N2 Nb1 Zr1 in P-3m1 by LDA (VWN) → N(E) within ~0.4 eV of E_F 0.403 states/eV per atom
Ta3WC4 in P2/m by LDA → N(E) within ~0.4 eV of E_F 0.332 states/eV per atom, ΔE relative to the C2/m ordered structure (42% unlike pairs) 0.654 meV/atom
C1 N3 Ti8 in P2/m, at 9 GPa by LAK → N(E) within ~0.4 eV of E_F 0.446 states/eV per atom
As3 Ga2 In4 Sb3 in Amm2, at 4.5 GPa by r²SCAN+D3(BJ) → N(E) within ~0.4 eV of E_F 0.273 states/eV per atom
B2 Mn1 in P6/mmm, +0.8% biaxial strain in the (0001) plane by r²SCAN → N(E) within ~0.4 eV of E_F 0.138 states/eV per atom, highest spin moment of any atom 2.827 Bohr magnetons; vs expt.: unstrained B2 Mn1 (P6/mmm): ordered moment 2.6 μB (for Mn, by neutron diffraction)
Mo1 S2 Te6 W3 in Pm, -1% biaxial strain in the (001) plane by PBEsol → N(E) within ~0.4 eV of E_F 0.304 states/eV per atom
Mo5 N6 W1 in P-3m1 by PBE → N(E) within ~0.4 eV of E_F 0.482 states/eV per atom
C4 Nb5 Ta2 Ti1 in P3m1 by r²SCAN → N(E) within ~0.4 eV of E_F 0.434 states/eV per atom
Nb1 Re1 S8 W2 in Pmm2, -2.4% biaxial strain in the (010) plane by TPSS → N(E) within ~0.4 eV of E_F 0.372 states/eV per atom
NbSi7C4Ge4 in P3m1 by rev-vdW-DF2 → N(E) within ~0.4 eV of E_F 0.296 states/eV per atom
NbW3S4Se4 in Pm, +1.5% uniaxial strain along [010], other dimensions held by r²SCAN+D3(BJ) → N(E) within ~0.4 eV of E_F 0.227 states/eV per atom, total energy per atom referenced to zero strain 2.644 meV/atom, stress along the uniaxial loading direction (positive for tension) 2.962 GPa
In3B5N8 in P3m1 by vdW-DF → N(E) within ~0.4 eV of E_F 0.262 states/eV per atom
B1 N3 Sc2 in P4/mmm by LDA → N(E) within ~0.4 eV of E_F 0.188 states/eV per atom
VMo4Si10 in I4/mmm, at 7.5 GPa by PBEsol → N(E) within ~0.4 eV of E_F 0.197 states/eV per atom
C5 Ti3 W3 in Cm by optB88-vdW → N(E) within ~0.4 eV of E_F 0.364 states/eV per atom
H2 V1 in I4/mmm, on the lattice of CrH2 by PBE → N(E) within ~0.4 eV of E_F 0.482 states/eV per atom, maximum zone-centre phonon frequency ω_max of the modelled cell 1483 1/cm
Hg4Sn2S5Te in P3m1, at 2 GPa by r²SCAN+D3(BJ) → N(E) within ~0.4 eV of E_F 0.230 states/eV per atom
Co1 Ni2 Ru2 Si10 in R3m by PBEsol → N(E) within ~0.4 eV of E_F 0.342 states/eV per atom
CaMg4Zr in P-6m2 by revPBE → N(E) within ~0.4 eV of E_F 0.985 states/eV per atom
Co4 Ni1 Si10 in Immm, +1.8% shear strain between [100] and [001] by PBE → N(E) within ~0.4 eV of E_F 0.294 states/eV per atom, total energy per atom referenced to zero strain 0.600 meV/atom, shear stress component 0.831 GPa
Mo1 Te4 W1 in P21/m, +1.2% biaxial strain in the (001) plane by optB88-vdW → N(E) within ~0.4 eV of E_F 0.334 states/eV per atom
N6 Nb5 Zr1 in R32 by PBEsol → N(E) within ~0.4 eV of E_F 0.281 states/eV per atom
Ge1 Se4 Sn1 in P21/c, +1.6% uniaxial strain along [010] by r²SCAN (remark: doubtful) → N(E) within ~0.4 eV of E_F 0.192 states/eV per atom
O4 Ta1 V1 in I41md by BLYP → N(E) within ~0.4 eV of E_F 0.334 states/eV per atom, spin polarisation of the electronic states near the Fermi level 98.29 %, highest spin moment of any atom 1.762 Bohr magnetons
As1 Cu6 O8 P1 in P23 by PBEsol (remark: doubtful) → N(E) within ~0.4 eV of E_F 0.222 states/eV per atom
monoclinic CoSb2 in P21/c, +3% biaxial strain in the (001) plane, other dimensions held by PBE → N(E) within ~0.4 eV of E_F 0.331 states/eV per atom
Hf3SnSe8 in P-3m1 by LDA → N(E) within ~0.4 eV of E_F 0.197 states/eV per atom
Cd4 Mg2 S3 Se3 in P-3m1 by PBE → N(E) within ~0.4 eV of E_F 0.084 states/eV per atom
TaV2Si3C6 in P3m1 by r²SCAN → N(E) within ~0.4 eV of E_F 0.285 states/eV per atom
Mo3 Te8 W1 in Pm, +1% uniaxial strain along [010], other dimensions held by PBE+D3(BJ) → N(E) within ~0.4 eV of E_F 0.349 states/eV per atom, total energy per atom referenced to zero strain 0.869 meV/atom, stress along the uniaxial loading direction (positive for tension) 1.298 GPa
Al12 Mo1 Ti2 W1 in I4/mmm by PBEsol → N(E) within ~0.4 eV of E_F 0.351 states/eV per atom
Co1 Ir1 Ru1 Si8 Ti1 in Pmm2 by PBEsol → N(E) within ~0.4 eV of E_F 0.283 states/eV per atom